Calculated properties

DFT-PBEsol run on intermetallic Zr4NiSn (space group P4/mcc, #124), lead replacing tin, 1/4 substitution finished: average DOS within approximately ±0.4 eV of the Fermi level = 1.183 states/eV per atom
DFT-r2SCAN run on HfZr3V4C6N2 (space group Pm, #6) (remark: doubtful: the cells may differ in a second way, such as a distortion that only some of them made, so their differences needn't come from the stated change) finished: average DOS within approximately ±0.4 eV of the Fermi level = 0.400 states/eV per atom, mixing energy relative to Hf2V2C3N and Zr2V2C3N in the R-3m structure = 0.339 meV/atom
DFT-r2SCAN run on Zr2PtNiGe4 (zirconium platinum nickel germanide) (space group Pm, #6) finished: average DOS within approximately ±0.4 eV of the Fermi level = 0.417 states/eV per atom
DFT-PBEsol run on perovskite YRuO3 finished: average DOS within approximately ±0.4 eV of the Fermi level = 0.576 states/eV per atom, spin polarisation near the Fermi level = -31.01 %, polycrystalline shear modulus in the Voigt-Reuss-Hill approximation = 67.96 GPa, E_VRH = 183.9 GPa, largest atomic spin magnetic moment = 0.586 μB, Poisson's ratio (Voigt–Reuss–Hill average) = 0.353 [measured: ordered moment = 0.33 μB (for Ru, 1.7 K, neutron powder diffraction)]